Within SevenNet-l3i5 (machine-learned potential), As1 Au2 O8 P1 (space group No. 5) (remark: without LO-TO splitting) is found to have a highest Γ-point phonon frequency of 952 1/cm.
Nb2 Se5 (space group No. 25) was studied in MACE-MPA-0 (machine-learned potential) (remark: without LO-TO splitting), where its highest Γ-point phonon frequency equals 215 1/cm.
O6 Pb1 Sn1 Sr2 (space group No. 225) was studied in MACE-MPA-0 (machine-learned potential) (remark: without LO-TO splitting), where its highest Γ-point phonon frequency equals 746 1/cm.
AlN (aluminum nitride) (space group No. 225) (+1.6% biaxial strain in the (111) plane) was studied in r2SCAN (remark: without LO-TO splitting), where its highest Γ-point phonon frequency equals 440 1/cm. Experimentally, AlN (F-43m) has a highest zone-centre phonon of 646 cm⁻¹ (film, infrared spectroscopic ellipsometry).
Within rev-vdW-DF2, Ta1 W1 (space group No. 65) (+1.2% biaxial strain in the (001) plane) (remark: without LO-TO splitting) is found to have a highest Γ-point phonon frequency of 192 1/cm.
Within r2SCAN, La2Si2O7 (space group P21/m) (+1% biaxial strain in the (001) plane) (remark: without LO-TO splitting) is found to have a highest Γ-point phonon frequency of 1016 1/cm.
Within MACE-MPA-0 (machine-learned potential), Ca1 O6 Sr1 Ti2 (space group No. 121) (+3% shear strain between [100] and [001]) (remark: without LO-TO splitting) is found to have a highest Γ-point phonon frequency of 809 1/cm.
Within PBEsol, Au6 Cs4 S5 (space group No. 157) (remark: without LO-TO splitting) is found to have a highest Γ-point phonon frequency of 356 1/cm.
Within SevenNet-0 (machine-learned potential), Sn1 Zr3 (space group No. 225) (remark: without LO-TO splitting) is found to have a highest Γ-point phonon frequency of 142 1/cm.
Ba2 Cl1 P1 (space group No. 166) (-0.8% uniaxial strain along [11-20]) was studied in PBEsol (remark: without LO-TO splitting), where its highest Γ-point phonon frequency equals 224 1/cm.
Within rVV10, B2 Ga1 N2 P1 (space group No. 8) (remark: without LO-TO splitting) is found to have a highest Γ-point phonon frequency of 1142 1/cm.
Within SevenNet-l3i5 (machine-learned potential), C5 Ge3 Si8 (space group No. 6) (remark: without LO-TO splitting) is found to have a highest Γ-point phonon frequency of 889 1/cm.
Ce1 P2 Pd2 (space group No. 139) was studied in PBE (remark: without LO-TO splitting), where its highest Γ-point phonon frequency equals 399 1/cm.
Within GFN1-xTB (tight binding), In2Al3P2As3 (space group R3m) (at 8 GPa) (remark: without LO-TO splitting) is found to have a highest Γ-point phonon frequency of 488 1/cm.
Within revPBE+D3(BJ), As2 Ga3 Sb1 (space group No. 44) (remark: without LO-TO splitting) is found to have a highest Γ-point phonon frequency of 272 1/cm.
PtAs2 (platinum diarsenide) (space group No. 15) was studied in LDA (remark: without LO-TO splitting), where its highest Γ-point phonon frequency equals 295 1/cm.
As1 Cl1 Cu1 P1 (space group No. 156) was studied in PBE+D3(BJ) (remark: without LO-TO splitting), where its highest Γ-point phonon frequency equals 362 1/cm.
Within MACE-MPA-0+D3(BJ) (machine-learned potential), Cs2 N2 Se1 Zn3 (space group No. 191) (remark: without LO-TO splitting) is found to have a highest Γ-point phonon frequency of 724 1/cm.
Within PBEsol, sulvanite-type copper tantalum selenide (+1.6% uniaxial strain along [111]) (remark: without LO-TO splitting) is found to have a highest Γ-point phonon frequency of 279 1/cm.
Within MACE-MPA-0 (machine-learned potential), CrNbO4 (chromium niobate) (space group No. 65) (remark: without LO-TO splitting) is found to have a highest Γ-point phonon frequency of 779 1/cm.
Within PBEsol, Cl1 Cs2 F1 (space group No. 166) (+2.4% biaxial strain in the (0001) plane) (remark: without LO-TO splitting) is found to have a highest Γ-point phonon frequency of 164 1/cm.
La1 Zn1 (space group No. 221) was studied in PBE+rVV10L (remark: without LO-TO splitting), where its highest Γ-point phonon frequency equals 118 1/cm.
Ga3 Lu1 O6 (space group No. 146) was studied in MACE-MPA-0 (machine-learned potential) (remark: without LO-TO splitting), where its highest Γ-point phonon frequency equals 631 1/cm.
Sc2YAl3N6 (space group C2/m) was studied in PET-OMat-S (machine-learned potential) (remark: without LO-TO splitting), where its highest Γ-point phonon frequency equals 671 1/cm.
Within MACE-MPA-0 (machine-learned potential), GaAl2BN4 (space group Cm) (remark: without LO-TO splitting) is found to have a highest Γ-point phonon frequency of 880 1/cm.
Cl1 H1 Li2 (space group No. 166) was studied in r2SCAN (remark: without LO-TO splitting), where its highest Γ-point phonon frequency equals 766 1/cm.
NbAs (niobium arsenide) (space group No. 109) was studied in PBEsol (remark: without LO-TO splitting), where its highest Γ-point phonon frequency equals 268 1/cm. In the lab, NbAs (I41md) shows a highest zone-centre phonon of 268 cm⁻¹ (at room temperature, by Raman spectroscopy, on a single crystal).
Within SevenNet-l3i5+D3(BJ) (machine-learned potential), As1 Ga1 In1 P1 (space group No. 25) (remark: without LO-TO splitting) is found to have a highest Γ-point phonon frequency of 334 1/cm.
Ni2 Re1 Sn1 (space group No. 225) was studied in LDA (remark: doubtful; without LO-TO splitting), where its highest Γ-point phonon frequency equals 205 1/cm.
Within PBE, LuF3 (space group P-3m1) (-2.4% uniaxial strain along [0001]) (remark: doubtful; without LO-TO splitting) is found to have a highest Γ-point phonon frequency of 491 1/cm. Experimentally, unstrained LuF3 (Pnma) has a highest zone-centre phonon of 528 cm⁻¹ (295 K, polarized Raman).
Within LDA, t-tellurium (+1.5% uniaxial strain along [11-20], other dimensions held) (remark: without LO-TO splitting) is found to have a highest Γ-point phonon frequency of 125 1/cm. Experimentally, unstrained Te (P3221) has a highest zone-centre phonon of 141 cm⁻¹ (Raman at room temperature).
Ge1 Sn3 (space group No. 115) (-0.8% biaxial strain in the (001) plane) was studied in GFN1-xTB (tight binding) (remark: without LO-TO splitting), where its highest Γ-point phonon frequency equals 222 1/cm.